Computed values

Crystal & Space group & Case & experimental value & Theory & Remark & Result \\
\hline
Nb2V2Cr6CoNi & P2/m, #10 & - & - & PBEsol & - & electronic density of states near the Fermi level (within about 0.4 eV) 1.300 states/eV per atom \\
Y7In2Se3 & C2/m, #12 & - & - & PBEsol & - & electronic density of states near the Fermi level (within about 0.4 eV) 0.859 states/eV per atom \\
Mg5CrNi2O8 & P4/mmm, #123 & - & - & HSE06 & - & electronic density of states near the Fermi level (within about 0.4 eV) 0.061 states/eV per atom; spin polarisation of the electronic states near the Fermi level -50.74 %; largest local magnetic moment (spin contribution) 3.176 Bohr magnetons \\
Hf2Nb3RuN6 & Amm2, #38 & - & - & r2SCAN & - & electronic density of states near the Fermi level (within about 0.4 eV) 0.388 states/eV per atom \\
Co5Al7 & Amm2, #38 & +1.5% shear strain between [100] and [010] & - & PBEsol & - & electronic density of states near the Fermi level (within about 0.4 eV) 0.820 states/eV per atom; spin polarisation of the electronic states near the Fermi level -10.44 %; largest local magnetic moment (spin contribution) 0.295 Bohr magnetons; strain energy 0.951 meV atom⁻¹; shear stress 1.626 GPa \\
Nb2Sn3Te10 & P-3m1, #164 & - & - & HSE06 & - & electronic density of states near the Fermi level (within about 0.4 eV) 0.380 states/eV per atom \\
InBi2Te4 & Pbam, #55 & - & - & r2SCAN & doubtful: it relaxed to a cell whose proportions differ from the given one's by over 8% & electronic density of states near the Fermi level (within about 0.4 eV) 0.401 states/eV per atom \\
Ba3La6CoCu2 & P-31c, #163 & - & - & PBEsol & - & electronic density of states near the Fermi level (within about 0.4 eV) 1.509 states/eV per atom; max. Γ phonon freq. (computed cell) 145.8 cm⁻¹; energy measured from that of the P-31m ordering with an unlike-pair fraction of 67% -2.788 meV atom⁻¹ \\
Ru3CuPtNi7 & Pmmm & - & - & BEEF-vdW & - & electronic density of states near the Fermi level (within about 0.4 eV) 1.819 states/eV per atom \\
C3H6N10Te3 & P1, #1 & at 2 GPa & - & r²SCAN+D3(BJ) & - & electronic density of states near the Fermi level (within about 0.4 eV) 0.130 states/eV per atom \\
Mg3HfRh8 & P3m1, #156 & - & - & AM05 & - & electronic density of states near the Fermi level (within about 0.4 eV) 0.722 states/eV per atom \\
SrCuO6I & P312, #149 & - & - & mBEEF & - & electronic density of states near the Fermi level (within about 0.4 eV) 0.552 states/eV per atom \\
Zr3SnSe2Te6 & P2/m, #10 & - & - & mBEEF & - & electronic density of states near the Fermi level (within about 0.4 eV) 0.334 states/eV per atom \\
HfRuGe & Pnma, #62 & - & - & HSE06 & - & electronic density of states near the Fermi level (within about 0.4 eV) 0.182 states/eV per atom \\
tungsten pentoxide (W2O5) & C2/c, #15 & -2% biaxial strain in the (001) plane & - & r²SCAN+SOC & - & electronic density of states near the Fermi level (within about 0.4 eV) 0.326 states/eV per atom \\
Ga7N3As4 & R3m, #160 & at 8 GPa & - & PBEsol & - & electronic density of states near the Fermi level (within about 0.4 eV) 0.088 states/eV per atom \\
Nb2MoReSe8 & P3m1, #156 & -2% biaxial strain in the (0001) plane & - & SCAN+rVV10 & - & electronic density of states near the Fermi level (within about 0.4 eV) 0.520 states/eV per atom; strain energy 12.23 meV atom⁻¹; mean in-plane stress σ_∥ (positive = tensile) -4.351 GPa \\
Ba2TiRuO6 & P4/mmm & P4/mmm order with 33% unlike pairs & - & PBEsol & - & electronic density of states near the Fermi level (within about 0.4 eV) 0.355 states/eV per atom; energy relative to the Fm-3m ordering 11.88 meV atom⁻¹ \\
Sr2FeO4 & I4/mmm & spins up-up-down-down & Sr2FeO4 (I4/mmm): ordered moment = 3.5 μB (for Fe, the largest in a cycloid that falls to 1.9 μB, at 1.8 K, by neutron diffraction, on a powder) & OFR2 & - & electronic density of states near the Fermi level (within about 0.4 eV) 0.204 states/eV per atom; largest local magnetic moment (spin contribution) 2.901 Bohr magnetons \\
ScTi5N6 & C2/m, #12 & at 8 GPa & - & PBEsol & - & electronic density of states near the Fermi level (within about 0.4 eV) 0.361 states/eV per atom \\
FeCo2Ni9 & P4/mmm, #123 & - & - & PBEsol & - & electronic density of states near the Fermi level (within about 0.4 eV) 1.249 states/eV per atom; spin polarisation of the electronic states near the Fermi level -69.24 %; largest local magnetic moment (spin contribution) 2.758 Bohr magnetons; magnetocrystalline anisotropy energy (MAE, easy axis positive) -0.023 meV atom⁻¹; magnetocrystalline anisotropy energy density (positive for an easy axis) -0.350 MJ/m³; orbital moment m_orb of the most strongly magnetic element 0.052 Bohr magnetons \\
C4N5Se3 & P-1 & - & - & MS1 & doubtful: the average over energy may be far from the value at the Fermi level itself, and can even change the other way & electronic density of states near the Fermi level (within about 0.4 eV) 0.186 states/eV per atom \\
Ge5Si4C3 & Pm & +5.4% shear strain between [001] and [010] & - & LDA & - & electronic density of states near the Fermi level (within about 0.4 eV) 0.102 states/eV per atom \\
Ba4Sn3Ge9 & Cm & +1.6% uniaxial strain along [001], other dimensions held & - & HSE06 & - & electronic density of states near the Fermi level (within about 0.4 eV) 0.347 states/eV per atom; strain energy 1.637 meV atom⁻¹; uniaxial stress (tension positive) 1.169 GPa \\
LuCu6N8 & Fm-3m & on the lattice of LuCu6O8 & - & HSE06 & - & electronic density of states near the Fermi level (within about 0.4 eV) 0.167 states/eV per atom; spin polarisation of the electronic states near the Fermi level -80.40 %; largest local magnetic moment (spin contribution) 0.477 Bohr magnetons \\
TaMo3Ru10Co2 & I4/mmm, #139 & at 10 GPa & - & N12 & - & electronic density of states near the Fermi level (within about 0.4 eV) 0.978 states/eV per atom \\
La8P4Se2S & C2/m, #12 & -1.6% uniaxial strain along [010] & - & HSE06 & - & electronic density of states near the Fermi level (within about 0.4 eV) 0.420 states/eV per atom; strain energy 3.678 meV atom⁻¹; uniaxial stress (tension positive) -2.632 GPa \\
Hf4Pt4Zn3Cd & P-1, #2 & -1.2% biaxial strain in the (010) plane & - & r2SCAN & - & electronic density of states near the Fermi level (within about 0.4 eV) 0.361 states/eV per atom; strain energy 4.751 meV atom⁻¹; mean in-plane stress σ_∥ (positive = tensile) -3.562 GPa \\
LaWO4 & C2/c, #15 & -1% biaxial strain in the (010) plane & - & PBEsol & - & electronic density of states near the Fermi level (within about 0.4 eV) 0.422 states/eV per atom; strain energy 1.767 meV atom⁻¹; mean in-plane stress σ_∥ (positive = tensile) -2.174 GPa \\
Ir2CoPt & P4mm, #99 & spins 90° spiral & - & LDA & - & electronic density of states near the Fermi level (within about 0.4 eV) 1.282 states/eV per atom; largest local magnetic moment (spin contribution) 0.940 Bohr magnetons \\
NpSi3 & P4/mmm, #123 & +1.6% biaxial strain in the (001) plane & - & r2SCAN & - & electronic density of states near the Fermi level (within about 0.4 eV) 0.672 states/eV per atom; largest local magnetic moment (spin contribution) 2.993 Bohr magnetons; strain energy 5.854 meV atom⁻¹; mean in-plane stress σ_∥ (positive = tensile) 3.607 GPa \\
ordered MoSe1.5Te0.5 & P-1, #2 & P-1 order with 41% unlike pairs & - & rVV10 & - & electronic density of states near the Fermi level (within about 0.4 eV) 0.350 states/eV per atom; energy relative to the Pm ordering 5.589 meV atom⁻¹ \\